DFT results

crystal & symmetry & system & method & remark & volume [Å³/atom] & measured \\
\hline
BaNb2V2O11 & R-3m & - & PBE & - & 16 & - \\
cotunnite-type SrH2 & Pnma & -3.6% biaxial strain in the (001) plane & WC & - & 14 & unstrained SrH2 (Pnma): volume 14.93 Å³/atom (293 K, diffraction) \\
half-Heusler TiNiSn & F-43m & - & PET-OMat-S+D3(BJ) (machine-learned potential) & - & 17 & volume 17.44 Å³/atom (diffraction) \\
Zn4SSe3 & P3m1 & - & PBEsol & - & 22 & - \\
TaNb4N5 & Cm & - & PBEsol & - & 11 & - \\
Ga4TeSe2S & P3m1 & under biaxial strain of -4.5% in the (0001) plane & LDA & - & 23 & - \\
BaSrZr2O6 & Amm2 & started as Amm2 & SevenNet-l3i5 (machine-learned potential) & - & 15 & - \\
WMoN2 & P-3m1 & +3% biaxial strain in the (0001) plane & PBE & - & 11 & - \\
SnGe & P63mc & - & PBE & - & 30 & - \\
LaScB2O6 & R-3 & uniaxial [11-20] strain of +0.75% & MACE-MPA-0 (machine-learned potential) & - & 12 & - \\
Mg2STe & P3m1 & +2% biaxial strain in the (11-20) plane & PBE+D3(BJ) & - & 28 & - \\
HfGeSiN4 & Cm & under biaxial strain of +1.2% in the (001) plane & PET-OMAD-S+D3(BJ) (machine-learned potential) & - & 11 & - \\
WMoS2Se2 & P-6m2 & - & GFN1-xTB (tight binding) & doubtful: it relaxed to a cell whose proportions differ from the given one's by over 8% & 18 & - \\
Ge2HfN4 & Pm & - & PET-OMat-S (machine-learned potential) & - & 14 & - \\
InGa2Al2P5 & R3m & - & PBE & - & 22 & - \\
Ni3Al4 & C2/m & - & LDA & - & 13 & - \\